First-principles data

[DFT-HSE06] mercury zinc telluride (HgZn3Te4) (space group Cm): calculated direct band gap = 1.406 eV
[DFT-HSE06] (110)-oriented Ag2CdSiS2Se2 surface (space group Fmm2), d_slab = 8.5 Å: calculated direct band gap = 1.168 eV
[rSCAN] calcium indium sulfide (Ca2In2S5) (space group P-3m1): calculated direct band gap = 1.111 eV
[DFT-HSE06] strontium calcium mercury arsenide (SrCaHgAs2) (space group Cmc21), (110) face, d_slab = 12.7 Å: calculated direct band gap = 1.073 eV
[WC] Cd3SSe2 (space group Cc): calculated direct band gap = 0.507 eV
[DFT-r2SCAN] ZrS2 (space group P21/m), (100) surface, 9.6 Å film: calculated direct band gap = 1.467 eV
[DFT-HSE06] BaSrZn2SiSn (space group P3m1), (11-20) surface, 4.4 Å film: calculated direct band gap = 1.067 eV
[DFT (LDA)] strontia, thin (10-11)-oriented layer, ~15 Å thick: calculated direct band gap = 1.883 eV
[sX-LDA] BaPo (space group Fm-3m), (110) surface, 7.5 Å film: calculated direct band gap = 0.807 eV
[TASK] potassium cadmium arsenide (KCdAs) (space group P4/nmm), (100) face, d_slab = 9.0 Å: calculated direct band gap = 1.693 eV
[DFT-PBEsol] titanium ruthenium oxide (TiRuO3) (space group P21/m), (100) face, d_slab = 10.4 Å: calculated direct band gap = 0.226 eV
[DFT-HSE06] scandium indium gallium nitride (Sc2In2GaN5) (space group Immm): calculated direct band gap = 2.152 eV
[HISS] sodium scandium sulfide (NaScS2) (space group R-3m), (11-20) face, d_slab = 3.7 Å: calculated direct band gap = 4.446 eV
[HISS] cesium potassium mercury antimonide (Cs2K2HgSb2) (space group R-3m), (11-20) face, d_slab = 9.1 Å: calculated direct band gap = 1.043 eV
[DFT-r2SCAN] (100)-oriented Cs4TeHI surface (space group I4mm), d_slab = 8.5 Å: calculated direct band gap = 1.243 eV
[DFT-PBEsol] (100)-oriented GaAlAsSb surface (space group Pmm2), d_slab = 14.6 Å: calculated direct band gap = 0.575 eV
[DFT-r2SCAN] potassium cadmium tin sulfide (K2CdSnS4) (space group I-42m), (001) face, d_slab = 13.4 Å: calculated direct band gap = 0.594 eV
[GW (G0W0@r2SCAN)] TeAsI (space group P21/m), 2D form, N = 3 layers: calculated direct band gap = 1.608 eV
[DFT-HSE06] mercury thallium chloride (HgTlCl) (space group P4/nmm), (100) face, d_slab = 10.9 Å: calculated direct band gap = 2.138 eV
[HISS] AgSbS2 (space group Pnma): calculated direct band gap = 2.292 eV [experimental value: AgSbS2 (miargyrite, monoclinic, Cc): band gap = 1.72 eV (powder, diffuse reflectance spectroscopy)]
[DFT-HSE06] (100)-oriented Ba4SbTe2Cl surface (space group I4/mmm), d_slab = 13.7 Å: calculated direct band gap = 1.306 eV
[DFT-PBEsol] Ga4N3P, thin (11-20)-oriented layer, ~8 Å thick, indexed on the ordered crystal's axes, outermost P replaced by Sb: calculated direct band gap = 0.470 eV
[GW (G0W0@r2SCAN)] (311)-oriented diamond cubic elemental silicon surface, hydrogen-terminated film, 6.6 Å thick: calculated direct band gap = 3.341 eV [experimental value: bulk Si (Fd-3m): smallest direct gap = 3.4 eV (300 K)]
[DFT-r2SCAN] BeCd2O3 (space group Cmc21): calculated direct band gap = 1.442 eV